Simulation summary

[rev-vdW-DF2] O1 S1 Zr1 [P3m1]: crystallographic density D_x = 4.508 g/cm^3, avg. NN distance r_NN = 2.274 angstrom, a = 3.464 angstrom, c = 4.936 angstrom, average distance from the Zr site to its 6 nearest neighbors = 2.350 angstrom [experimental value: O1 S1 Zr1 (cubic, P213): density = 4.87 g/cm³]
[SevenNet-l3i5+D3(BJ) (machine-learned potential)] Cd4 Mg1 O5 [R3m]: ΔE_f = -1.31 eV/atom
[r2SCAN] Mo1 S4 Sn1 [Cmmm], at p = 3 GPa: maximum distance from S to its first-shell neighbors = 2.875 angstrom, relative volume change = -2.998 %
[rigid-ion Morse (force field)] Ni4 O5 Zn1 [Immm]: mean atomic volume = 9.2 A^3/atom
[PBE+U] CsZnMnF6 [Imma]: a = 7.300 angstrom, b = 7.820 angstrom, c = 10.45 angstrom
[PBEsol] MgCdGa [I-4m2]: electronic density of states near the Fermi level (within about 0.2 eV) = 0.429 states/eV per atom, mean Fermi speed = 11.12 10⁵ m/s
[PBEsol] Br1 Cs1 F1 [I4/mmm], -1.5% (001) biaxial strain: m_e* = 1.25 m0
[PBEsol] KTlI2 [P-3m1]: mean atomic volume = 42.3 A^3/atom
[PBEsol] O4 Si1 Zr1 [P21/c]: mean atomic volume = 10.0 A^3/atom [experimental value: O4 Si1 Zr1 (I41/amd): volume = 10.93 Å³/atom (diffraction)]
[MACE-MPA-0+D3(BJ) (machine-learned potential)] CsCl-type RbI, at p = 1 GPa: Hill-averaged shear modulus G_H = 10.57 GPa, Hill-averaged Young's modulus = 26.72 GPa, enthalpy difference with respect to the P63/mmc structure = -55.27 meV/atom [experimental value: RbI (Fm-3m) at ambient pressure: shear modulus = 5 GPa; RbI (NaCl structure, Fm-3m) at ambient pressure: Young's modulus = 13.04 GPa (polycrystal, 298 K, Voigt-Reuss-Hill average of single-crystal constants, from single-crystal elastic constants)]
[PET-OMAD-S (machine-learned potential)] ZrSiC2 [P3m1]: bulk modulus B = 162 GPa
[SevenNet-l3i5 (machine-learned potential)] Nb1 O9 Rb3 Ta2 [P-3m1]: minimum optical phonon frequency ω_min at the Γ point (imaginary modes negative) = -189.8 cm-1
[PBEsol] Co3 Fe4 Mn1 [Pm], -1.5% [001] uniaxial strain: magnetic moment = 2.14 μB/atom
[optB88-vdW] Al2 P1 Sb1 [P3m1]: calculated band gap E_g = 0.49 eV
[PBE] Ge1 Pt4 Si3 [Pm]: mean atomic volume = 15.8 A^3/atom
[HSE06@PBE] Cd1 Ga2 Ge1 N4 [I-4], (001) plane strained biaxially by +1.5%, remaining dimensions unchanged: calculated band gap E_g = 1.88 eV